Simulation summary

Calculations on Zn$_2$MgSb$_2$ (P$\bar{3}$m1) with SevenNet-l3i5 (machine-learned potential) yield an E$_f$ of -0.13 eV/atom. With DFT-HSE06, we obtain for Pb$_3$SnGe$_4$ (P3m1) a density of states within about 0.2 eV of the Fermi energy of 0.176 states/eV per atom. Calculations on RuTa$_3$ (Fm$\bar{3}$m) with PET-OMAD-S (machine-learned potential) (remark: without LO-TO splitting) yield an ω$_{max}$(Γ) of 195 cm^-1. Calculations on AlRhF6 (R-3) with DFT-PBEsol yield a static dielectric constant of 5.3. Calculations on niobium(II) oxide (Pm$\bar{3}$m) (uniaxial [111] strain of -0.5%) with PET-MAD-S 1.6 (machine-learned potential) yield a volume of 12.6 A^3/atom. Measurements on unstrained NbO (Pm-3m) find a volume of 12.44 Å³/atom (diffraction). Calculations on Cu$_4$Rh (I4/mmm) with optB88-vdW (remark: doubtful: it includes the strain energy of another functional's geometry) yield an E$_f$ of 0.06 eV/atom. With DFT-PBEsol, we obtain for Cd$_2$OTe (I$\bar{4}$2d) (-1.5% equibiaxial strain in (001)) a softest optical mode frequency at q = 0 (negative if unstable) of 37.42 cm^-1. Calculations on ordered Cs$_{0.5}$Rb$_{0.5}$KSe (P4mm) with DFT (LDA) (remark: without LO-TO splitting) yield an ω$_{max}$(Γ) of 167 cm^-1. Calculations on SnCdBaO$_4$ (Pmc2$_1$) with r2SCAN+D3(BJ) yield an electron effective mass m* of 0.32 m₀. With HSE06+D3(BJ), we obtain for As2Se2IBr (Pm) a volume of 26.7 A^3/atom. With DFT-r2SCAN, we obtain for indium(II) sulfide (Pnnm) a softest optical mode frequency at q = 0 (negative if unstable) of 41.43 cm^-1, a Tr(κ$_L$)/3 at 300 K of 6.261 W/m-K and a mean phonon thermal conductivity κ$_{ph}$ at 300 K, excluding phonon-isotope scattering of 6.276 W/m-K. With DFT-PBEsol, we obtain for Ir$_2$Mn (Cmmm) (uniaxial [010] strain of +2.4%) a magnetic moment per atom of 0.74 μB/atom.